{"compound": "Pd₂P", "space_group": "Cmc2₁", "method": "SCAN+rVV10", "DOS within ~0.4 eV of E_F [states/eV per atom]": 0.333}
{"compound": "Ag₂TlInS₄", "space_group": "I4̄", "method": "DFT-r2SCAN", "remark": "doubtful: the gap is so narrow that the bands may be inverted", "electron effective mass m* [m_0]": 0.06}
{"compound": "Li2NiO2", "space_group": "P-3m1", "method": "WC", "net spin moment [Bohr magnetons per atom]": 0.4}
{"compound": "InGa₄As₂Sb₃", "space_group": "Cm", "system": "neutral antisite gallium on the arsenic sublattice, 30-atom cell, from the pure elements", "method": "DFT-r2SCAN", "remark": "doubtful: it includes the strain energy of another functional's geometry", "formation energy E_f [eV]": 1.5}
{"compound": "WIrCo₂(110)", "space_group": "Cmcm", "system": "9.1 Å film", "method": "DFT-r2SCAN", "surface formation energy [J m-2]": 2.6}
{"compound": "NbPt₁₂Zn₃", "space_group": "P4/mmm", "method": "r2SCAN-L", "DOS within ~0.4 eV of E_F [states/eV per atom]": 0.676}
{"compound": "Mg₃Ga₂SnO₈", "space_group": "Cm", "method": "DFT-r2SCAN", "length of lattice vector a [Å]": 16.95, "b [Å]": 3.275, "c [Å]": 5.658}
{"compound": "CdGeBr₄", "space_group": "C2/m", "method": "LDA (VWN)", "remark": "doubtful", "orientationally averaged effective hole mass (harmonic average) [m_0]": 1.107}
{"compound": "MgSc₅Pt₄", "space_group": "P4/mmm", "system": "neutral scandium vacancy (site 2 of 3), 40-atom cell, from the pure elements", "method": "PET-OMat-S (machine-learned potential)", "remark": "doubtful: a label or description may not fit the structure that was computed", "formation energy E_f [eV]": 1.7}
{"compound": "Mg₃Hf₂TiN₆", "system": "(100) thin film, about 13 Å thick (on the ordered crystal's own axes), with Zn for the outermost Mg", "method": "HISS", "ionisation energy [eV]": 4.9}
{"compound": "TiWB2", "space_group": "Amm2", "method": "rVV10", "calculated band gap [eV]": 0.0}
{"compound": "Co₃NiSi₈", "space_group": "P4/mmm", "system": "aluminum atom occupying a cobalt lattice site (site 1 of 2), 1 in 12", "method": "MS-B86bl", "DOS within ~0.4 eV of E_F [states/eV per atom]": 0.216}
{"compound": "SrMnBi₂", "space_group": "C2", "system": "neutral manganese vacancy (site 1 of 2), 32-atom cell", "method": "DFT-HSE06", "remark": "doubtful", "calculated HOMO-LUMO gap [eV]": 0.059, "total magnetic moment per cell [Bohr magnetons]": 3}
{"compound": "CsNiI3", "space_group": "P63/mmc", "method": "DFT-HSE06", "remark": "not the ground state", "length of lattice vector a [Å]": 8.202, "c [Å]": 6.842, "volumetric mass density [g/cc]": 4.769, "average nearest-neighbor distance [Å]": 3.047, "minimum interatomic distance [Å]": 2.782, "expt.": "a = 7.947, c = 6.657 Å (100 K, diffraction)"}
{"compound": "CoNi₄Al₅", "space_group": "C2/m", "method": "r2SCAN+rVV10", "calculated band gap [eV]": 0.0}
{"compound": "Hf4AuS8", "space_group": "I-4m2", "system": "neutral Au interstitial, 26-atom cell, from the pure elements", "method": "DFT-PBEsol", "formation energy E_f [eV]": 1.0}
{"compound": "thortveitite-type Sc2Ge2O7", "space_group": "C2/m", "system": "(110) surface, 10.3 Å film", "method": "DFT (LDA)", "electron affinity (EA) [eV]": 3.6}
{"compound": "Ti₆In₂O(111)", "space_group": "Fm3̄m", "system": "19.1 Å film", "method": "SevenNet-l3i5 (machine-learned potential)", "surface formation energy [J m-2]": 1.4}
{"compound": "Rb₂KAs(0001)", "space_group": "P6₃/mmc", "system": "10.7 Å film", "method": "DFT-PBEsol", "electron affinity (EA) [eV]": 1.9}
{"compound": "MgTi₄Rh₅", "space_group": "P4/mmm", "method": "PET-OMat-S (machine-learned potential)", "remark": "without LO-TO splitting", "highest phonon wavenumber at q = 0 (without LO–TO splitting) [cm-1]": 319}
{"compound": "Ti₃Nb₂Al₂", "space_group": "R3̄m", "system": "neutral niobium vacancy, 28-atom cell, from the pure elements", "method": "DFT (LDA)", "remark": "doubtful: it includes the strain energy of another functional's geometry", "formation energy E_f [eV]": 2.6}
{"compound": "IrRhNi₂Al₄(112̄0)", "space_group": "R3̄m", "system": "10.4 Å film", "method": "r2SCAN+rVV10", "calculated band gap [eV]": 0.0}
{"compound": "Nb₃Mo₃Al₂C₄", "space_group": "P3m1", "system": "neutral molybdenum vacancy (site 1 of 3), 48-atom cell", "method": "DFT-r2SCAN", "DOS within ~0.4 eV of E_F [states/eV per atom]": 0.427}
{"compound": "BaZnAl₃", "space_group": "I4mm", "system": "cadmium atom occupying an aluminum lattice site (5-fold site), 1 in 15", "method": "mTASK", "DOS within ~0.4 eV of E_F [states/eV per atom]": 0.310}